Compound & Symmetry & System & expt. & Theory & Remark & ω$_{max}$(Γ) [1/cm] \\
\hline
Al$_4$SbAs$_3$ & P$\bar{4}$3m, cubic & - & - & GFN1-xTB (tight binding) & without LO-TO splitting & 363 \\
FeSi-type cobalt monogermanide & - & - & - & DFT-PBE & without LO-TO splitting & 284 \\
NaYAsBr & R3m, rhombohedral & - & - & PET-OMAD-S (machine-learned potential) & without LO-TO splitting & 208 \\
In$_2$TeSe & - & sheet & - & PET-OMat-S (machine-learned potential) & without LO-TO splitting & 202 \\
Ag2Se & I4/mmm & +1% biaxial strain in the (001) plane & - & PET-OMat-S (machine-learned potential) & without LO-TO splitting & 79 \\
MgCaZnO$_3$ & P3m1, trigonal & - & - & DFT-PBEsol & without LO-TO splitting & 609 \\
HfZr2N3 & P-3m1 & - & - & DFT-PBEsol & without LO-TO splitting & 531 \\
KCoO$_2$ & I$\bar{4}$, tetragonal & - & - & PET-OMat-S (machine-learned potential) & without LO-TO splitting & 618 \\
ZrSnS4 & P-3m1 & - & - & PBE+D3(BJ) & without LO-TO splitting & 352 \\
CdZnSeTe & P3m1, trigonal & +1.6% uniaxial strain along [11-20], other dimensions held & - & DFT-PBEsol & without LO-TO splitting & 201 \\
MoWS$_4$ & P$\bar{6}$m2, hexagonal & +0.5% biaxial strain in the (0001) plane & - & PBE+D3(BJ) & without LO-TO splitting & 464 \\
In$_2$PSb & P$\bar{4}$m2, tetragonal & - & - & PBEsol+D3(BJ) & without LO-TO splitting & 294 \\
MgSnZn2O4 & P-42m & - & - & MACE-MPA-0+D3(BJ) (machine-learned potential) & without LO-TO splitting & 445 \\
Zn$_2$HgS$_2$Te & P3m1, trigonal & - & - & DFT-PBEsol & without LO-TO splitting & 308 \\
hexagonal WSi2 & P6222 & -2% biaxial strain in the (11-20) plane & WSi2 (I4/mmm): highest zone-centre phonon 450 cm⁻¹ (film, Raman scattering) & DFT-r2SCAN & without LO-TO splitting & 453 \\
Ta$_3$NbC$_4$ & C2/m, monoclinic & - & - & PET-OMAD-S (machine-learned potential) & without LO-TO splitting & 695 \\
Y3InC & Pm-3m & +2.4% biaxial strain in the (110) plane & - & optB88-vdW & without LO-TO splitting & 323 \\
MgZnO$_2$ & P3m1, trigonal & +3% biaxial strain in the (11-20) plane, other dimensions held & - & DFT-PBEsol & without LO-TO splitting & 494 \\
MgSiN2 & R3m & - & MgSiN2 (wurtzite-derived orthorhombic, Pna21): highest zone-centre phonon 1026 cm⁻¹ (powder, Raman) & DFT (LDA) & without LO-TO splitting & 1063 \\
ferroelectric LN & - & -1.5% biaxial strain in the (10-10) plane & unstrained LiNbO3 (R-3): highest zone-centre phonon 738 cm⁻¹ (powder, Raman scattering) & DFT-PBEsol & without LO-TO splitting & 886 \\
zinc-blende SiGe & F$\bar{4}$3m, cubic & - & Si0.5Ge0.5 (diamond-type random alloy, Fd-3m): highest zone-centre phonon 490 cm⁻¹ (film, 300 K, Raman scattering) & DFT-PBE & without LO-TO splitting & 401 \\
Mg$_3$ZrHf$_2$O$_9$ & P4/mmm, tetragonal & - & - & SevenNet-0 (machine-learned potential) & without LO-TO splitting & 843 \\
wurtzite gallium(III) phosphide & P6$_3$mc, hexagonal & - & GaP (zinc blende, F-43m): highest zone-centre phonon 367 cm⁻¹ (Raman spectroscopy) & DFT-r2SCAN & without LO-TO splitting & 379 \\
cubic disodium sulfide & - & +1.6% biaxial strain in the (001) plane, other dimensions held & - & DFT-PBE & without LO-TO splitting & 185 \\
MoZrSe$_4$ & P$\bar{6}$m2, hexagonal & -2% biaxial strain in the (0001) plane & - & rev-vdW-DF2 & without LO-TO splitting & 327 \\
TiRuIrAl & P4mm, tetragonal & +1.2% biaxial strain in the (110) plane & - & DFT-PBEsol & without LO-TO splitting & 397 \\
PtInAl & F-43m & - & - & PET-OMAD-S (machine-learned potential) & without LO-TO splitting & 221 \\
GeSi$_7$C$_7$Sn & P3m1, trigonal & - & - & GFN1-xTB (tight binding) & without LO-TO splitting & 855 \\
MgPb$_2$SSe$_2$ & P$\bar{3}$m1, trigonal & - & - & PET-OMat-S (machine-learned potential) & without LO-TO splitting & 246 \\
RuVCN & P3m1, trigonal & - & - & SevenNet-l3i5 (machine-learned potential) & without LO-TO splitting & 726 \\
Cs$_2$PtI$_3$F$_3$ & Fmm2, orthorhombic & - & - & DFT-PBEsol & without LO-TO splitting & 529 \\
Al$_2$SeS & - & sheet, +2% biaxial strain in its plane & - & PET-OMat-S (machine-learned potential) & without LO-TO splitting & 445 \\